DFT results

FeRhPdZn (F-43m), V(Rh)^0, periodic cell with 32 atoms
functional: r²SCAN
electronic density of states near the Fermi level (within about 0.4 eV): 0.531 states/eV per atom
spin polarization near the Fermi level: -53.55 %
total magnetic moment per cell: 32.41 μB
largest atomic spin magnetic moment: 3.468 μB

Y2TiNbSi2 (P-4m2), neutral Ti-on-Nb antisite, 24-atom cell
functional: HSE
electronic density of states near the Fermi level (within about 0.4 eV): 0.450 states/eV per atom
largest atomic spin magnetic moment: 0.990 μB

TaW3Se8 (Imm2), W(Se)^0 (site 1 of 4), periodic cell with 24 atoms
functional: HSE06+D3(BJ)
electronic density of states near the Fermi level (within about 0.4 eV): 0.042 states/eV per atom

YCu3Al2 (P6/mmm)
functional: rVV10
electronic density of states near the Fermi level (within about 0.4 eV): 0.462 states/eV per atom

Ca4Ag3Ge (R-3m), B(i)^0, periodic cell with 32 atoms
functional: HSE12s
electronic density of states near the Fermi level (within about 0.4 eV): 0.392 states/eV per atom

Sn3Si5CGe7 (Cm)
functional: GGA-PBEsol
electronic density of states near the Fermi level (within about 0.4 eV): 0.120 states/eV per atom

Y3Pt2Si3 (Cmcm), Al(Si) (9-fold site), on 1 of 18 sublattice sites
functional: rev-vdW-DF2
electronic density of states near the Fermi level (within about 0.4 eV): 0.419 states/eV per atom

SrMoF6 (R-3), O(F), 16.7% O substitution
functional: GAM
electronic density of states near the Fermi level (within about 0.4 eV): 0.025 states/eV per atom
spin polarization near the Fermi level: 98.06 %
total magnetic moment per cell: 1 μB
largest atomic spin magnetic moment: 0.938 μB

Nb3As2P (Imm2), V(Nb)^0 (site 2 of 4), periodic cell with 36 atoms
functional: GGA-PBEsol
electronic density of states near the Fermi level (within about 0.4 eV): 0.479 states/eV per atom

Ba2IrAl (R3m)
functional: r2SCAN+SOC
electronic density of states near the Fermi level (within about 0.4 eV): 0.885 states/eV per atom

Zr4C3P (P63/mmc), Ta substituting for Zr (6-fold site), 1 in 24
functional: HSEsol
electronic density of states near the Fermi level (within about 0.4 eV): 0.166 states/eV per atom

Pt3In2 (P63/mmc), Co(Pt), on 1 of 24 sublattice sites
functional: optB88-vdW
electronic density of states near the Fermi level (within about 0.4 eV): 0.312 states/eV per atom
spin polarization near the Fermi level: -27.11 %
total magnetic moment per cell: 1.05 μB
largest atomic spin magnetic moment: 1.271 μB

ε-Fe3Ge
functional: r²SCAN
electronic density of states near the Fermi level (within about 0.4 eV): 0.570 states/eV per atom
spin polarization near the Fermi level: -26.10 %
largest atomic spin magnetic moment: 2.667 μB
experiment: ordered moment = 2 μB (hexagonal kagome, Mn3Sn type, for Fe)

Cr3Ge (Pm-3n), Pd(Ge), 25% Pd substitution
functional: LAK
electronic density of states near the Fermi level (within about 0.4 eV): 0.795 states/eV per atom

Mg3NbFe8 (Cm), Pt substituting for Fe (site 3 of 4), 1 in 24
functional: r2SCAN+rVV10
electronic density of states near the Fermi level (within about 0.4 eV): 0.667 states/eV per atom
spin polarization near the Fermi level: -34.87 %
total magnetic moment per cell: 51.26 μB
largest atomic spin magnetic moment: 2.719 μB

Y3Cu2Ga7 (C2/m), Si(Ga) (7-fold site), on 1 of 21 sublattice sites
functional: HSE
electronic density of states near the Fermi level (within about 0.4 eV): 0.238 states/eV per atom